Computed values

[r2SCAN] La2PSe (No. 123), in the La2AsSe lattice: DOS near EF (about ±0.2 eV) = 0.395 states/eV per atom, average Fermi velocity = 6.607 10⁵ m/s, Drude plasma energy ħω_p averaged over directions = 4.068 eV, ab-plane unscreened plasma frequency = 4.060 eV, intraband plasma energy for polarisation parallel to the c axis = 4.083 eV, ρ × λ (directional average) = 20.86 10⁻¹⁶ Ω m²
[PBEsol] VIrGa (I4mm): DOS near EF (about ±0.2 eV) = 0.771 states/eV per atom, average Fermi velocity = 2.952 10⁵ m/s, GH = 96.78 GPa, modulus of elasticity (Hill average) = 252.9 GPa, C11 = 393.8 GPa, C12 = 107.7 GPa
[r2SCAN] Y2RuNi (No. 123): DOS near EF (about ±0.2 eV) = 0.438 states/eV per atom, Drude plasma energy ħω_p averaged over directions = 3.874 eV, ab-plane unscreened plasma frequency = 3.345 eV, intraband plasma energy for polarisation parallel to the c axis = 4.760 eV, ρ × λ (directional average) = 19.04 10⁻¹⁶ Ω m², bulk resistivity × MFP, basal plane = 25.52 10⁻¹⁶ Ω m²
[vdW-DF2] PtCu3 (No. 139): DOS near EF (about ±0.2 eV) = 0.317 states/eV per atom, energy relative to the Pm-3m phase = 3.10 meV atom⁻¹
[LDA] Hf3PdAg2 (P4/mmm): DOS near EF (about ±0.2 eV) = 1.123 states/eV per atom
[HISS] Nb2Fe (No. 140): DOS near EF (about ±0.2 eV) = 0.621 states/eV per atom
[HISS] TiCuAl2 (No. 123): DOS near EF (about ±0.2 eV) = 0.326 states/eV per atom, average Fermi velocity = 6.208 10⁵ m/s, GH = 80.49 GPa, modulus of elasticity (Hill average) = 199.1 GPa, C11 = 205.5 GPa, C12 = 89.82 GPa
[vdW-DF-cx] Ga3NPAs (No. 156), at 15 gigapascals: DOS near EF (about ±0.2 eV) = 0.079 states/eV per atom
[HSE06] Hf3GeSn2 (No. 156), in the Pb3GeSn2 lattice (remark: doubtful: a control may not isolate what it is meant to, or may not be quite as described): DOS near EF (about ±0.2 eV) = 0.554 states/eV per atom
[r²SCAN+SOC] BaLaAg2Zn2 (No. 164): DOS near EF (about ±0.2 eV) = 0.700 states/eV per atom
[r2SCAN] NbRh (No. 123), biaxially strained by +0.8% in the (100) plane: DOS near EF (about ±0.2 eV) = 0.800 states/eV per atom, average Fermi velocity = 6.259 10⁵ m/s, energy relative to the unstrained structure = 2.635 meV atom⁻¹, average in-plane stress (σxx + σyy)/2 (tensile > 0) = 3.404 GPa
[PBEsol] Cu, shear strain of +1.8% between the [001] and [110] directions: DOS near EF (about ±0.2 eV) = 0.299 states/eV per atom, average Fermi velocity = 10.85 10⁵ m/s, Drude plasma energy ħω_p averaged over directions = 9.108 eV, ρ × λ (directional average) = 6.481 10⁻¹⁶ Ω m², energy relative to the unstrained structure = 1.004 meV atom⁻¹, shearing stress = 1.639 GPa [expt.: unstrained Cu (Fm-3m): plasma energy 8.7 eV (Drude fit with constant interband permittivity)]
[HSE12+SOC] Ti2S (P-3m1), on the lattice of Zr2S: DOS near EF (about ±0.2 eV) = 0.316 states/eV per atom
[HSE06] Sc2C (No. 164), (0001)-plane biaxial strain: +1%, cell clamped out of plane: DOS near EF (about ±0.2 eV) = 0.549 states/eV per atom, average Fermi velocity = 2.735 10⁵ m/s, energy relative to the unstrained structure = 2.909 meV atom⁻¹, average in-plane stress (σxx + σyy)/2 (tensile > 0) = 2.550 GPa
[vdW-DF3-opt2] Cu3InC (No. 221), in the Ni3InC lattice: DOS near EF (about ±0.2 eV) = 0.275 states/eV per atom
[r2SCAN] CdSc2InN (P4/mmm): DOS near EF (about ±0.2 eV) = 0.379 states/eV per atom, Drude plasma energy ħω_p averaged over directions = 3.644 eV, ab-plane unscreened plasma frequency = 3.790 eV, intraband plasma energy for polarisation parallel to the c axis = 3.332 eV, ρ × λ (directional average) = 19.86 10⁻¹⁶ Ω m², bulk resistivity × MFP, basal plane = 18.39 10⁻¹⁶ Ω m²
[HSE06] PdAuNiSn (P3m1), on the lattice of InAuNiSn: DOS near EF (about ±0.2 eV) = 0.343 states/eV per atom, average Fermi velocity = 6.465 10⁵ m/s
[optB88-vdW] TiAg2 (No. 129): DOS near EF (about ±0.2 eV) = 0.564 states/eV per atom
[LDA] Fe3Si (No. 225): DOS near EF (about ±0.2 eV) = 1.016 states/eV per atom, average Fermi velocity = 1.953 10⁵ m/s, spin polarisation of the electronic states near the Fermi level = 12.47 %, largest atomic spin magnetic moment = 2.455 Bohr magnetons [expt.: ordered moment 1.2 μB (for Fe)]
[rMS-RPBEl] TiTaMnNi (No. 216): DOS near EF (about ±0.2 eV) = 1.124 states/eV per atom, average Fermi velocity = 2.803 10⁵ m/s
[rVV10] Zr2SSe2Te (No. 156): DOS near EF (about ±0.2 eV) = 0.209 states/eV per atom
[HSE06] Zr2S3Te (No. 156): DOS near EF (about ±0.2 eV) = 0.157 states/eV per atom
[HSE06] Hf2SiO (No. 194), biaxially strained by +0.5% in the (0001) plane: DOS near EF (about ±0.2 eV) = 0.255 states/eV per atom, energy relative to the unstrained structure = 0.595 meV atom⁻¹, average in-plane stress (σxx + σyy)/2 (tensile > 0) = 1.318 GPa
[optB88-vdW] YZrSb (P4/nmm): DOS near EF (about ±0.2 eV) = 0.937 states/eV per atom
[r²SCAN-L] Y2NiAg (Amm2), +6.75% shear strain between [001] and [100]: DOS near EF (about ±0.2 eV) = 0.690 states/eV per atom, average Fermi velocity = 3.807 10⁵ m/s, energy relative to the unstrained structure = 8.183 meV atom⁻¹, shearing stress = 1.756 GPa
[rVV10] LiS8 (No. 2), at 6 gigapascals: DOS near EF (about ±0.2 eV) = 0.238 states/eV per atom
[r2SCAN] ScRuNiGa (No. 216): DOS near EF (about ±0.2 eV) = 0.252 states/eV per atom, average Fermi velocity = 3.925 10⁵ m/s
[LDA] Ta2MoSi (No. 131): DOS near EF (about ±0.2 eV) = 0.469 states/eV per atom
[LAK] L12 Fe3Ga, biaxially strained by +2% in the (001) plane: DOS near EF (about ±0.2 eV) = 0.611 states/eV per atom, average Fermi velocity = 3.794 10⁵ m/s, spin polarisation of the electronic states near the Fermi level = -46.02 %, largest atomic spin magnetic moment = 2.848 Bohr magnetons, energy relative to the unstrained structure = -0.394 meV atom⁻¹, average in-plane stress (σxx + σyy)/2 (tensile > 0) = -0.436 GPa [expt.: unstrained Fe3Ga (Fm-3m): ordered moment 1.5 μB (for Fe, 298 K, site A)]
[PBEsol] Al3BAs3Sb (No. 156), in the Al3BP3Sb lattice: DOS near EF (about ±0.2 eV) = 0.130 states/eV per atom
[BEEF-vdW] La2Ru3Pt (No. 166): DOS near EF (about ±0.2 eV) = 0.781 states/eV per atom
[HSE06] Ta3W2Ru (No. 156): DOS near EF (about ±0.2 eV) = 0.341 states/eV per atom